Computed values

| compound | space group | case | method | remark | result | measured |
|---|---|---|---|---|---|---|
| Sr2HgO2Br2 | #12 | neutral Hg vacancy defect (v_Hg), 28-atom simulation cell | r²SCAN+rVV10 | doubtful | theoretical widest gap near the Fermi level 2.405 eV | - |
| Sr3Ti2SnO9 | P-3m1 | Fe substituting for Ti, 1 in 4 | HSE06 | - | theoretical widest gap near the Fermi level 2.120 eV; theoretical gap between filled and empty levels 0.000 eV; net spin moment of the cell 4 μB; largest spin moment on one atom 3.800 μB | - |
| α-Cu3V2O8 | P-1 | B substituting for Cu (5-fold site), 1 in 6 | HSE06 | doubtful | theoretical widest gap near the Fermi level 0.696 eV | undoped Cu3V2O8 (P-1): band gap = 2.18 eV (powder, diffuse reflectance) |
| Sn3O4 | P21/c | Co substituting for Sn (6-fold site), 1 in 12 | HSE06 | doubtful: the moment doesn't fit the electron count, so bands are partly filled on this k-mesh | theoretical widest gap near the Fermi level 1.283 eV; theoretical gap between filled and empty levels 0.000 eV; net spin moment of the cell 1.75 μB; largest spin moment on one atom 2.067 μB | Sn3O4 (P21/c): band gap = 2.61 eV (nanostructure, diffuse reflectance) |
| cubic zinc dioxide | - | Mg dopant on a Zn site (Mg_Zn), with 6.25% magnesium | mBJ | - | theoretical widest gap near the Fermi level 4.896 eV; theoretical gap between filled and empty levels 4.896 eV | ZnO2 (Pa-3): band gap = 4.6 eV (nanostructure, optical absorption) |
| antiperovskite Rb3AuO | Pm-3m | Cd substituting for Au, 1 in 7 | HSE06 | - | theoretical widest gap near the Fermi level 0.844 eV; theoretical gap between filled and empty levels 0.000 eV | - |
| Ga3Al2As5 | Cm | In substituting for Ga (site 2 of 2), 1 in 9 | HSE06 | - | theoretical widest gap near the Fermi level 1.839 eV; theoretical gap between filled and empty levels 1.839 eV | Al0.40Ga0.60As (alloy, F-43m): band gap = 1.92 eV (film, 296 K, band-edge photoluminescence peak energy, composition by AES) |
| AgIn5Te8 | #111 | - | DD-r²SCANH | - | theoretical widest gap near the Fermi level 1.241 eV; theoretical gap between filled and empty levels 1.241 eV | band gap = 1.11 eV (optical) |
| SrZrN2 | #166 | neutral Zr on the Sr site (Zr_Sr), 52-atom simulation cell | WC | - | theoretical widest gap near the Fermi level 0.413 eV; theoretical gap between filled and empty levels 0.000 eV | - |
| Ca3SbBr3 | #221 | - | HSE06 | - | theoretical widest gap near the Fermi level 2.495 eV; theoretical gap between filled and empty levels 2.495 eV | - |
| Mg3Cd2HgTe6 | #8 | Zn dopant on a Mg site (Zn_Mg) (site 1 of 3), 1/9 substitution | HSE06 | - | theoretical widest gap near the Fermi level 1.752 eV; theoretical gap between filled and empty levels 1.752 eV | - |
| BeZnTe2 | Pmn21 | - | HSE06 | - | theoretical widest gap near the Fermi level 2.622 eV; theoretical gap between filled and empty levels 2.622 eV | - |
| ordered Mg0.5Zn0.5O | #26 | neutral Zn self-interstitial (Zn_i), 32-atom simulation cell | r2SCAN | - | theoretical widest gap near the Fermi level 1.404 eV; theoretical gap between filled and empty levels 0.664 eV | Mg0.5Zn0.5O (alloy, P63mc): band gap = 4.5 eV (film) |
| Ca4SeTe3 | Cmmm | I substituting for Se, 1 in 4 | HSE06 | - | theoretical widest gap near the Fermi level 2.372 eV; theoretical gap between filled and empty levels 0.000 eV | - |
| BiTaO4 | P-1 | Na substituting for Ta (site 1 of 2), 1 in 4 | HSE12 | - | theoretical widest gap near the Fermi level 3.184 eV; theoretical gap between filled and empty levels 3.184 eV | undoped BiTaO4 (P-1): band gap = 3.06 eV (powder, UV-vis diffuse reflectance) |
| CaAl2SiO6 | #9 | Ni dopant on an Al site (Ni_Al) (6-fold site), 1/8 substitution | r²SCAN+rVV10 | - | theoretical widest gap near the Fermi level 2.573 eV; theoretical gap between filled and empty levels 0.659 eV | - |
| CaRuO4 | #80 | neutral O vacancy defect (v_O), 24-atom simulation cell | HSE06 | - | theoretical widest gap near the Fermi level 1.630 eV; theoretical gap between filled and empty levels 1.630 eV; net spin moment of the cell 0.000 μB; largest spin moment on one atom 1.385 μB | - |
| LiBaInCl6 | #149 | - | TPSSh | - | theoretical widest gap near the Fermi level 4.896 eV; theoretical gap between filled and empty levels 4.896 eV | - |
| Cs2Co3S4 | #12 | K dopant on a Cs site (K_Cs), 1/8 substitution | HSE06 | - | theoretical widest gap near the Fermi level 1.997 eV; theoretical gap between filled and empty levels 1.997 eV; net spin moment of the cell 36 μB; largest spin moment on one atom 2.621 μB | - |
| MgCd5S2Se4 | #146 | Ga dopant on a Cd site (Ga_Cd) (next to 1 S and 3 Se), 1/10 substitution | r2SCAN | - | theoretical widest gap near the Fermi level 1.423 eV; theoretical gap between filled and empty levels 0.000 eV | - |
| ordered In0.6Al0.4As | #119 | - | HSE06 | - | theoretical widest gap near the Fermi level 1.122 eV; theoretical gap between filled and empty levels 1.122 eV | - |
| Ta2SnO6 | #15 | vanadium dopant on a Ta site, with 12.5% vanadium | HSE06 | - | theoretical widest gap near the Fermi level 2.066 eV; theoretical gap between filled and empty levels 2.066 eV | - |
| 2H-ScCuO2 | P63/mmc | - | TASK | - | theoretical widest gap near the Fermi level 3.006 eV; theoretical gap between filled and empty levels 3.006 eV | ScCuO2 (phase not stated): optical gap = 3.3 eV |
| Sr2ScBiO6 | #14 | Ca dopant on a Sc site (Ca_Sc), 1/4 substitution | DD-RSH-CAM | doubtful: the k-mesh, or the interpolation on it, may be too coarse | theoretical widest gap near the Fermi level 3.863 eV | - |